Computed values

crystal	space group	system	functional	remark	result	measured
C2FeN3Ti4	R3m	-	PET-OMat-S (machine-learned potential)	-	volume 9.4 Å³/atom	-
C4H12Ag2N4O8Pt	P21/c	-	r²SCAN+D3(BJ)	-	volume 10.0 Å³/atom	volume 10.39 Å³/atom (120 K, diffraction)
Na4CuP2	R-3m	-	PBEsol	-	enthalpy of formation -0.25 eV/atom	-
CaY2Au2AgIn3	Imm2	-	LDA	doubtful: it includes the strain energy of another functional's geometry	E − E(Amm2 ordering) -3.186 meV per atom	-
wurtzite GaP	-	+1.5% shear strain between [1-100] and [0001]	HSE06	-	calculated bandgap energy 2.16 eV	GaP (wurtzite, P63mc): band gap 2.13 eV (nanostructure, 4 K)
MnSe4Si	C2/m	on the lattice of TiMnSe4	PBEsol	-	N(E) within ~0.2 eV of EF 0.217 states/eV per atom; DOS spin polarization near EF -1.11 %; maximum local spin moment 3.220 μ_B	-
CoRhTaZn	I-4m2	-	PBEsol	-	enthalpy of formation -0.39 eV/atom	-
O4UY	P4/mmm	+1.6% biaxial strain in the (001) plane	MGGAC	-	net spin moment 0.17 μ_B/atom	-
Tl2MnF4	I4/mmm	-	PBEsol	-	volume 17.3 Å³/atom	-
Pb2ZrSnO6	Pmm2	-1% biaxial strain in the (001) plane	evGW@r²SCAN	doubtful: the step to a band edge, which was taken from another method's bands, may not hold here	calculated bandgap energy 3.70 eV	-
BiIn2S	P4/mmm	-	RPA@r²SCAN	-	enthalpy of formation -0.23 eV/atom	-
CaInIrSn	Cmc2_1	at 2 GPa	r2SCAN	-	volume 21.8 Å³/atom	-
GeBi2Te4	R-3m	-2.4% uniaxial strain along [11-20]	LDA	doubtful	electron effective mass m* 0.08 m₀	-
AlGa2P3	C222	-	r2SCAN	-	B0 89 GPa	-
C3Hf2OZr2	R-3m	at 10 GPa	SOGGA11	-	calculated bandgap energy 0.00 eV	-
Sn2CdO3	Pmn21	-	rev-vdW-DF2	-	volume 19.7 Å³/atom	-
ordered Ta0.5Nb0.5C	Pm	-	PBEsol	-	volume 11.0 Å³/atom	-
C2Y3	R-3m	at 1 GPa	r2SCAN	-	N(E) within ~0.2 eV of EF 0.277 states/eV per atom	-
Co4CuIn3	P4/mmm	-	OFR2	doubtful: it includes the strain energy of another functional's geometry	enthalpy of formation 0.19 eV/atom	-
ordered HfS0.5Se1.5	Pm	-	HSE06	-	calculated minimum direct band gap 1.437 eV	HfS0.5Se1.5 (alloy, P-3m1): band gap 1.35 eV (300 K, optical absorption edge)
ordered Ga0.8Al0.2P	I-4m2	at 3 GPa	r2SCAN	-	strong optical absorption onset E_onset at 10 μm⁻¹ 3.288 eV; reflectivity at 589 nm 28.46 %; optical constant n at 589 nm 3.287; extinction coefficient at 589 nm 0.005; extinction coefficient at 193 nm 3.134	-
CGeZr2 MAX phase	-	-	LDA	-	volume 15.8 Å³/atom	-
S7TeW3Zr	P3m1	+1.6% biaxial strain in the (0001) plane	HSE06+D3(BJ)	-	calculated bandgap energy 0.00 eV	-
Cl6CsNb	F-43m	-	LDA	-	enthalpy of formation -1.97 eV/atom	-